Computed values

According to r2SCAN + spin-orbit coupling, layered perovskite BaIn2La2O7 has a SOC-corrected r2SCAN band gap of 3.27 eV.
At the r2SCAN + spin-orbit coupling level, B1 CsF shows a SOC-corrected r2SCAN band gap of 6.12 eV. As measured, it has a band gap of 9.9 eV.